DFT results

Formula  Space group  System  measured  Theory  Remark  Result
GeSiN2O  Cm  -2.25% biaxial strain in the (100) plane  -  DFT (PBEsol)  -  average volume per atom 12 A^3/atom
NiCuAl3  P3m1  -  -  MS2  -  N(E) within ~0.2 eV of EF 0.198 states/eV per atom
orthorhombic LaMnCo  Imma  +1.5% (001) biaxial strain  -  DFT (PBE)  -  a-axis length 5.481 Å; lattice constant b 5.515 Å; c-axis length 6.974 Å; crystallographic density Dx 7.964 g/cm3; average nearest-neighbor distance ⟨dNN⟩ 2.700 Å; smallest first-neighbour distance of lanthanum 2.878 Å
tetragonal Mn₄SiP₈  I4₁/a  -  -  DFT (PBE)  -  formation enthalpy -0.1 eV/atom
trigonal In₂NP  P3m1  +0.75% [11-20]/[0001] shear strain  -  DFT (PBEsol)  -  theoretical VBM–CBM gap 0.0 eV
Co2CuAl3  C2/m  -  -  EAM (force field)  doubtful: it relaxed to a cell whose proportions differ from the given one's by over 8%  B0 92 GPa
trigonal Sn₃Si₃C₄Ge₂  P3m1  external pressure of 10 GPa  -  DFT (PBE)  -  average volume per atom 15 A^3/atom
tetragonal Ba₂TiTe₄  I4/mmm  -  -  DFT (PBEsol)  doubtful  N(E) within ~0.2 eV of EF 0.200 states/eV per atom
tetragonal GaTaO₄  I4₁/amd  -  -  DFT (PBEsol)  -  formation enthalpy -2.4 eV/atom
L12 Ni₃Pd  -  -  -  r²SCAN+rVV10  doubtful: it includes the strain energy of another functional's geometry  formation enthalpy 0.0 eV/atom
monoclinic Ge₄SSeTe₂  Pm  external pressure of 1.5 GPa  -  GW (G0W0@PBE)  -  theoretical smallest valence-to-conduction band gap at the same k-point 0.717 eV
hexagonal NbSiC₂  P6₃mc  -  -  LAK  -  N(E) within ~0.2 eV of EF 0.407 states/eV per atom
PbSnCl₄  -  two-dimensional (2D) nanosheet  -  DFT (PBE)  -  theoretical VBM–CBM gap 2.5 eV
InGaPSb  P3m1  -  -  DFT (PBE)  -  average volume per atom 28 A^3/atom
rhombohedral BaTiO₃  -  -  volume 12.84 Å³/atom (diffraction)  BLYP  -  average volume per atom 14 A^3/atom
tetragonal Sr₂AlTaO₆  P4/mmm  -  -  DFT (PBE)  doubtful: it includes the strain energy of another functional's geometry  formation enthalpy -3.1 eV/atom
cubic PbGe  F-43m  -  -  PW91  -  N(E) within ~0.2 eV of EF 0.198 states/eV per atom; mean carrier speed at the Fermi energy 7.936 10⁵ m/s; energy difference ΔE with respect to the I-4m2 phase -34.96 meV per atom
Mn2SbPb  P-6m2  +2% biaxial strain in the (0001) plane, other dimensions held  -  DFT (PBEsol)  -  net magnetization 1.7 Bohr magnetons per atom
rhombohedral ZrNb₄C₂N₃  R3m  +0.8% (0001) biaxial strain  -  DFT (PBEsol)  -  a-axis length 3.168 Å; c-axis length 38.26 Å; crystallographic density Dx 7.923 g/cm3; average nearest-neighbor distance ⟨dNN⟩ 2.208 Å; smallest first-neighbour distance of niobium 2.185 Å; longest center-to-vertex distance in the Nb coordination polyhedron 2.261 Å
Bi₃SbTe₆  -  two-dimensional (2D) nanosheet, +2.4% equibiaxial in-plane strain  -  r2SCAN meta-GGA  -  theoretical smallest valence-to-conduction band gap at the same k-point 1.279 eV
RhAl3  Pm-3m  -  -  WC  -  B0 146 GPa
Cu2NBr  P3m1  -  -  DFT (PBE)  -  net magnetization 0.2 Bohr magnetons per atom
tetragonal Re₃Mn₃In₂C₂  P4mm  -  -  DFT (PBE)  not the ground state  net magnetization 0.7 Bohr magnetons per atom
LiNbO3-type MnTiO₃  -  external pressure of 8 GPa  MnTiO3 (R-3) at ambient pressure: volume 10.89 Å³/atom (diffraction)  DFT (PBEsol)  -  average volume per atom 10 A^3/atom
Ti6CN5  C2/m  +2% biaxial strain in the (100) plane  -  DFT (PBEsol)  -  average volume per atom 10 A^3/atom
tetragonal Sc₂Ru₃Cu₃C₂  P4mm  -  -  PET-MAD-S 1.6 (machine-learned potential)  -  wavenumber of the lowest-lying optical phonon at the Brillouin zone centre (negative if imaginary) -40.44 1/cm
hexagonal Y₃NiAlS₇  P6₃  ferromagnetic order  -  DFT (PBE)  -  maximum atom-resolved spin moment 1.195 Bohr magnetons
hexagonal ordered VSe₀.₅Te₀.₅  P-6m2  -  -  AM05  not the ground state  net magnetization 1.0 Bohr magnetons per atom
rhombohedral LiNaTa₂O₆  R3  -  -  SevenNet-l3i5 (machine-learned potential)  -  C44 58.12 GPa; Poisson's ratio (Voigt–Reuss–Hill average) 0.241; isotropic aggregate VP 5.248 km s⁻¹; isotropic aggregate VS 3.066 km s⁻¹; elastic-constant Debye temperature TD 445.9 K
cubic perovskite PbTiO₃  -  -  -  r2SCAN meta-GGA  -  theoretical VBM–CBM gap 1.9 eV
Ba2ZnN2  I4/mmm  -1% biaxial strain in the (100) plane  -  PBE0@PBE  -  theoretical smallest valence-to-conduction band gap at the same k-point 1.854 eV
hexagonal ReWSe₄  P-6m2  -  -  PBE+D3(BJ)  -  N(E) within ~0.2 eV of EF 0.548 states/eV per atom; DOS spin polarization near EF 11.08 %; maximum atom-resolved spin moment 0.324 Bohr magnetons